Within r²SCAN, RuPd5 in P-62m (-1.5% uniaxial strain along [11-20]) is found to have a strain energy of 1.996 meV per atom and a uniaxial stress σ (positive in tension) of -2.893 GPa. Li₃Cu₂ intermetallic in Fmmm was studied in BEEF-vdW, where its average volume per atom equals 15.1 Å^3/atom. Within r2SCAN+D3(BJ)-ATM, FrScO₂ (francium scandium oxide) in P6₃/mmc (remark: without LO-TO splitting) is found to have a highest phonon wavenumber at q = 0 (without LO–TO splitting) of 555 cm-1. Within r²SCAN, PbMg4SeTe4 in I4/mmm (at 2 GPa) is found to have a lowest zone-center optical phonon frequency (negative if imaginary) of 34.13 cm-1. W2Co3Cu in R-3m was studied in HSEsol, where its calculated energy band gap equals 0.00 eV. Within PET-MAD-S 1.6 (machine-learned potential), Y₂In₂S (yttrium indium sulfide) in R3̄m is found to have a lowest zone-center optical phonon frequency (negative if imaginary) of 40.17 cm-1. ZnHOF in R3m (starting from the monoclinic Cm structure) was studied in DD-r2SCANH, where its calculated E_g (direct) equals 7.609 eV. Sc₂CF₂ in P3̄m1 was studied in rVV10, where its average volume per atom equals 12.6 Å^3/atom. CuGePSe in R3m was studied in HSEsol, where its calculated energy band gap equals 0.00 eV. Within PET-OMAD-S (machine-learned potential), RbLiCdSeS in C222₁ is found to have a v_t (polycrystal) of 1.687 km s⁻¹ and a Θ_D (elastic) of 191.8 K. Within OFR2, Hf3N in P6322 is found to have an average volume per atom of 17.0 Å^3/atom. W2SeS2Te in P1 was studied in DFT-LDA, where its hole eff. mass (directional harmonic avg.) equals 0.902 m0. GeSi₄C₄Sn in I4̄ (under uniaxial strain of +1.5% in the [001] direction) was studied in r²SCAN, where its strain energy equals 2.225 meV per atom and its uniaxial stress σ (positive in tension) equals 3.661 GPa. Within GGA-PBEsol, RbNaI₂O₆ in Pm is found to have a hole eff. mass (directional harmonic avg.) of 0.436 m0. K₂Na₂STe in P4mm was studied in r²SCAN, where its m_e* equals 0.29 m0. Within r2SCAN-L, WCo₂Ni intermetallic in P4/mmm (cell parameters taken from TiCo₂Ni) is found to have a calculated energy band gap of 0.00 eV. Within PET-OMAD-S (machine-learned potential), KNa2YCl6 in R3 is found to have a formation energy from the elements of -2.08 eV atom⁻¹. Nb3Co in Pm-3n (on the lattice of Nb3Rh) was studied in GGA-PBEsol, where its calculated energy band gap equals 0.00 eV. BaAg₂HfSeS₃ in P1 was studied in HSE (remark: doubtful: it includes the strain energy of another functional's geometry), where its excess enthalpy over a mechanical mixture of I222 BaAg₂HfSe₄ and I222 BaAg₂HfS₄ equals 2.197 meV per atom. Al₃BN₄ in P4̄3m (at 3 gigapascals) was studied in HSE, where its calculated energy band gap equals 4.66 eV. Within r2SCAN+rVV10, TaZrC (tantalum zirconium carbide) in P3m1 is found to have an in-plane ρλ product of 8.671 10⁻¹⁶ Ω m² and a product of resistivity and electron mean free path along the c direction of 8.851 10⁻¹⁶ Ω m². Within GAM, H₄SnNCl₃ in R3 is found to have a lowest zone-center optical phonon frequency (negative if imaginary) of 54.75 cm-1. CsRb2KH4 in P4/mmm (-1.5% biaxial strain in the (001) plane) was studied in DD-RSH-CAM, where its calculated energy band gap equals 4.88 eV. Within HSE06+D3, BSF in Amm2 is found to have an average volume per atom of 18.4 Å^3/atom. Within PET-OMAD-S+D3(BJ) (machine-learned potential), ordered Cs₂S₀.₅Se₀.₅ in R3̄m is found to have a lowest zone-center optical phonon frequency (negative if imaginary) of 26.26 cm-1. CoGe₂ (cobalt germanide) in Fm3̄m (cell parameters taken from CoSi₂) was studied in DFT-LDA, where its DOS near E_F (about ±0.2 eV) equals 0.380 states/eV per atom, its ⟨v_F⟩ equals 7.123 10⁵ m/s and its largest on-site spin moment equals 0.000 μ_B. AuCd-type NbPt ([010]–[001] shear strain: +3.6%) was studied in SG4, where its calculated energy band gap equals 0.00 eV. Experiment gives unstrained NbPt (phase not stated) a band gap of 0 eV (a metal, no gap). Pb2IrRhN2 in Pmmm was studied in vdW-DF, where its lowest zone-center optical phonon frequency (negative if imaginary) equals -28.45 cm-1. Within r²SCAN, ordered Sc₀.₅Al₀.₅N in R3m (biaxially strained by +1% in the (0001) plane) is found to have a lowest zone-center optical phonon frequency (negative if imaginary) of 178.3 cm-1, an average lattice thermal conductivity at 300 K of 70.53 W/(m·K), a phonon thermal conductivity κ_ph in the plane normal to c at 300 K of 81.11 W/(m·K), a lattice thermal conductivity in the c direction at 300 K of 49.37 W/(m·K) and a directionally averaged lattice thermal conductivity at 300 K without isotope scattering of 70.58 W/(m·K). Ba₂LaNbO₆ (barium lanthanum niobium oxide) in I4/m was studied in GGA-PBEsol, where its average volume per atom equals 15.9 Å^3/atom. Measurements on Ba2LaNbO6 (C2/m) find a volume of 15.61 Å³/atom (300 K, diffraction). Within MACE-MPA-0 (machine-learned potential), KNa₂BiBr₆ (potassium sodium bismuth bromide) in R3 is found to have an incompressibility of 14 GPa. ordered Mg₀.₆Zn₀.₄Se in C2/m was studied in MACE-MPA-0 (machine-learned potential), where its incompressibility equals 65 GPa.